{"compound": "Ti3V2CN4", "space_group": "R-3m", "method": "GFN1-xTB (tight binding)", "bulk modulus [GPa]": 232}
{"compound": "LiFeP2O7", "space_group": "P21", "method": "mBJ", "remark": "not the ground state", "largest spin moment on one atom [μB]": 4.258, "measured": "ordered moment 4.6 μB (for Fe, at 1.5 K)"}
{"compound": "rhombohedral K2TaNbO6", "space_group": "R3m", "system": "+4.5% biaxial strain in the (0001) plane", "method": "RPBE", "calculated smallest direct gap [eV]": 2.704}
{"compound": "tetragonal Ba3ZrTi2O9", "space_group": "P4mm", "system": "at 15 GPa", "method": "r2SCAN meta-GGA", "lattice constant a [Å]": 3.984, "lattice constant c [Å]": 11.86, "density [g/cm³]": 6.553, "mean distance to the nearest neighbour [Å]": 2.121}
{"compound": "monoclinic HfTiMo2S8", "space_group": "C2/m", "method": "r2SCAN meta-GGA", "calculated band gap [eV]": 0.0}
{"compound": "GeSi4C5", "space_group": "P3m1", "method": "PET-OMAD-S (machine-learned potential)", "formation energy [eV per atom]": -0.1}
{"compound": "CuGaS2", "space_group": "Amm2", "method": "HSEsol", "calculated band gap [eV]": 0.3, "measured": "CuGaS2 (chalcopyrite, I-42d): band gap 2.5 eV (298 K)"}
{"compound": "cubic PbTiO3", "space_group": "Pm-3m", "system": "at 16 GPa", "method": "DFT (PBE)", "calculated band gap [eV]": 1.6}
{"compound": "orthorhombic Ba2FeVO6", "space_group": "Pmm2", "method": "PET-OMat-S (machine-learned potential)", "remark": "without LO-TO splitting", "highest zone-center phonon frequency [cm⁻¹]": 699}
{"compound": "monoclinic HfW3O8", "space_group": "C2/m", "method": "PBE+rVV10L", "remark": "doubtful: it includes the strain energy of another functional's geometry", "formation energy [eV per atom]": -2.2}
{"compound": "BiIn3O6", "space_group": "R3", "system": "-2% biaxial strain in the (11-20) plane", "method": "MACE-MPA-0 (machine-learned potential)", "volume [Å³ per atom]": 14}
{"compound": "rhombohedral ScInGa2O6", "space_group": "R3", "system": "+1.5% biaxial strain in the (0001) plane", "method": "mBJ", "calculated band gap [eV]": 4.7}
{"compound": "monoclinic Co3Pt2Ni3", "space_group": "Pm", "system": "+3% uniaxial strain along [010]", "method": "SevenNet-0 (machine-learned potential)", "volume [Å³ per atom]": 12}
{"compound": "trigonal Ba2CaSi6", "space_group": "P-3m1", "method": "DFT-LDA", "density of states within about 0.2 eV of the Fermi level [states/eV per atom]": 0.302}
{"compound": "rhombohedral Gd2SeP", "space_group": "R-3m", "system": "+1% biaxial strain in the (0001) plane", "method": "DFT (PBEsol)", "net magnetic moment [μB per atom]": 0.0}
{"compound": "rock-salt CdO", "method": "DFT (PBEsol)", "longitudinal speed of sound in a polycrystal [km/s]": 5.066, "transverse speed of sound in a polycrystal [km/s]": 2.428, "elastic Debye temperature [K]": 345.7, "measured": "Debye temperature 415 K (cubic)"}
{"compound": "orthorhombic Hf3ZrO8", "space_group": "Amm2", "system": "+0.8% uniaxial strain along [100]", "method": "DFT (PBEsol)", "lattice constant a [Å]": 3.601, "lattice constant b [Å]": 7.109, "lattice constant c [Å]": 10.29, "density [g/cm³]": 9.517, "mean distance to the nearest neighbour [Å]": 2.073, "shortest distance from Zr to its first shell of neighbours [Å]": 2.067}
{"compound": "W3MoGe3Si5", "space_group": "Cm", "system": "-1.6% uniaxial strain along [001]", "method": "DFT (PBE)", "lattice constant a [Å]": 8.047, "lattice constant b [Å]": 4.634, "lattice constant c [Å]": 9.115, "density [g/cm³]": 9.829, "mean distance to the nearest neighbour [Å]": 2.605, "shortest distance from W to its first shell of neighbours [Å]": 2.580}
{"compound": "tetragonal Cs2LiGaI6", "space_group": "P4/mmm", "method": "DFT (PBEsol)", "volume [Å³ per atom]": 38}
{"compound": "monoclinic Pb2SSe", "space_group": "C2/c", "method": "PET-OMat-S (machine-learned potential)", "volume [Å³ per atom]": 29}
{"compound": "monoclinic AuIn2Sn2", "space_group": "C2/c", "method": "DFT (PBE)", "formation energy [eV per atom]": -0.1}
{"compound": "monoclinic AlGeSiO6", "space_group": "P2", "method": "DFT-LDA", "mean distance from the Al site to its 4 nearest neighbours [Å]": 1.724}
{"compound": "CuAu-ordered InGaSb2", "system": "+1.2% uniaxial strain along [100]", "method": "DFT (PBEsol)", "volume [Å³ per atom]": 32}
{"compound": "tetragonal TaSF2", "space_group": "P4/mmm", "system": "-1% biaxial strain in the (001) plane", "method": "DFT (PBEsol)", "volume [Å³ per atom]": 19}